DFT results

Crystal; Symmetry; System; Method; Remark; Result; measured
Y2ON; #166; -; r²SCAN; -; volume 14.2 Å³/atom; -
WRh2O6; #87; -; r²SCAN; -; net magnetic moment 0.00 μB/atom; -
NiHfSb; #194; NSP calculation; r²SCAN; -; volume 18.1 Å³/atom; -
LaRuGaN; P4/nmm; -; PBEsol; -; formation energy -0.70 eV/atom; -
ScNaS2; #166; -; HSE06; -; volume 20.1 Å³/atom; -
AlY2O4Cl; #57; -; HSE06; -; calculated least direct gap 6.16 eV; -
Ti4S9; #166; -; r2SCAN+rVV10; -; formation energy -1.26 eV/atom; -
Pa2Pb2O7; #227; -; r²SCAN; -; bulk modulus 115 GPa; -
BeCN2; #98; -; HSE06; -; calculated band gap 4.03 eV; -
Pb12O17; P2/m; -; r²SCAN; -; "mean surface energy of the equilibrium shape 0.33 J/m²; share of the equilibrium shape on its main form of face 40 %; flatness of the equilibrium shape 1.17; elongation of the equilibrium shape 2.37; sphericity of the equilibrium shape 0.77; formation energy of a 5 nm particle -1.063 eV per atom"; -
Pt3GaGe5; Pmn21; interstitial H; r²SCAN; -; "binding energy of one added H atom -0.32 eV; volume that one added H atom takes up 8.1 Å³; change of the cell's net moment with one H atom added 0.00 μB"; -
Ru7Zr4As6(321); #229; -; r²SCAN; -; surface energy 1.83 J/m2; -
MoSeCl; P-1; -; r2SCAN+rVV10; -; formation energy -0.94 eV/atom; -
YSiO; #63; -; PBEsol; -; volume 17.0 Å³/atom; -
InGaN2; Pna21; (320) surface; r2SCAN+rVV10; -; surface energy 1.90 J/m2; -
orthorhombic germanium selenide; -; -; HSE06 with spin-orbit coupling; -; "excess of the least direct gap over the band gap by HSE06 with spin-orbit coupling 0.00 eV; narrowing of HSE06's band gap by spin-orbit coupling 0.03 eV"; -
yttrium oxycyanamide; #164; -; r²SCAN; -; "density 4.26 g/cm³; energy above competing phases -66 meV/atom; cohesive energy 6.84 eV/atom"; -
Al6Ba4O13; #217; -; PBEsol; -; bulk modulus 84 GPa; -
PtNi3N; #221; -; r²SCAN; -; bulk modulus 238 GPa; -
SnPtNi6; #225; -; r²SCAN; -; formation energy -0.08 eV/atom; -
PdCd7Ag16Si8Se24S8; #8; -; r2SCAN, without spin-orbit coupling, averaged at 300 K, over all directions; -; mean hole mass 1.05 mₑ; -
Ga3ZnHgAs3Se2; #29; -; r2SCAN+rVV10; -; bulk modulus 67 GPa; -
InScSi2Se6; #146; -; r2SCAN+rVV10; -; formation energy -0.91 eV/atom; -
Pa3AsN4; #123; -; r²SCAN; -; formation energy -1.91 eV/atom; -
aluminum tetraoxycarbide; #82; -; r²SCAN; -; volume 11.7 Å³/atom; Al4CO4 (Cmc21): volume 12.46 Å³/atom (diffraction)
CaBaSi; #129; -; the study of doping limits (r2SCAN+rVV10, against HSE06's band edges); -; "p-type doping limit above the valence-band top -0.21 eV; n-type doping limit below the conduction-band bottom -1.17 eV"; -
Au3CuHf5; #107; -; r²SCAN; the magnetic order is undecided; net magnetic moment 0.00 μB/atom; -
V2Ti2O9; #12; -; r²SCAN; -; bulk modulus 53 GPa; -
Ta2Hf2O9; #46; -; DD-r2SCANH with spin-orbit coupling; -; calculated band gap 4.62 eV; -
Pt5Cu2Si; Pbam; -; r²SCAN; -; "density 16.80 g/cm³; energy above competing phases 34 meV/atom; cohesive energy 5.47 eV/atom; states at Fermi level 0.56 per eV per atom"; -
Ga2NH2F5; #5; -; derived from HSE06, and from the study of self-trapping (r2SCAN, with the carrier's self-interaction removed), with any spin-orbit correction; -; calculated band gap, with any spin-orbit shift, less the depth of the self-trapped hole's level 2.19 eV; -
Sc3FeNiLi3O8; #5; -; r2SCAN+U; -; formation energy -2.81 eV/atom; -